Crystal	Space group	System	Theory	Remark	Result	experiment
SbPbPCl	-	isolated sheet	PBE	doubtful	WF 3.80 eV	-
SbVTe₄	P6̄m2	-	r2SCAN+rVV10	-	electronic DOS in a window of about ±0.2 eV centered on the Fermi energy 0.416 states/eV per atom; spin polarization P close to the Fermi level 23.71 %; maximum atom-resolved spin moment 1.302 μ_B	-
VMgAsO₆	Cm	pressurized to 1.5 GPa	PET-OMAD-S (machine-learned potential)	-	mean atomic volume 10.9 Å³/atom	-
TiSi₃O₈	P3	cell parameters taken from GeSi₃O₈	r²SCAN	-	calculated band gap 4.81 eV	-
ordered Mg₀.₅Zn₀.₅O	R3̄m	-	PBEsol	-	electron band mass 0.26 m₀	-
InCa₂N	Cmcm	-	PET-MAD-S 1.6 (machine-learned potential)	-	mean atomic volume 22.0 Å³/atom	volume 22.16 Å³/atom (diffraction)
Bi4SeTe5	-	sheet, +1% uniaxial strain along a shortest lattice vector	PBEsol+D3	doubtful	EA 4.80 eV	-
niobium nitride	Fm3̄m	-	LDA	without LO-TO splitting	ω_max(Γ) 404 cm-1	-
Nb₂PdS₃Se₃	Cm	uniaxially strained by +1.6% along [010]	vdW-DF2	-	mean atomic volume 23.7 Å³/atom	-
ordered Ga₀.₅Al₀.₅Sb	R3m	-	PBE	-	mean atomic volume 30.1 Å³/atom	-
NiCoFe₂	P4/mmm	uniaxially strained by -1.5% along [100]	MEAM (force field)	-	elastic strain energy 0.250 meV/atom; tension-positive uniaxial stress -0.458 GPa	-
fcc copper	-	pressurized to 5 GPa	PBEsol	-	mean atomic volume 11.0 Å³/atom	Cu (Fm-3m) at ambient pressure: volume 11.60 Å³/atom (diffraction)
ordered SnS₁.₅Se₀.₅	Imm2	uniaxial strain ∥ [100]: +2.4%, transverse dimensions constant	GLLB-SC	doubtful	direction-averaged hole mass m_h (harmonic mean) 0.873 m₀	-
Cd6STe5	Cm	-	PET-OMat-S (machine-learned potential)	without LO-TO splitting	ω_max(Γ) 236 cm-1	-
2H-silicon carbide	-	from an initial WZ structure	WC	-	calculated minimum direct band gap 3.875 eV	SiC (3C, F-43m): smallest direct gap 6.0 eV (298 K)
CuAu-ordered Al₀.₅In₀.₅As	P4̄m2	uniaxially strained by +0.8% along [110]	GLLB-SC	-	electron band mass 0.09 m₀	-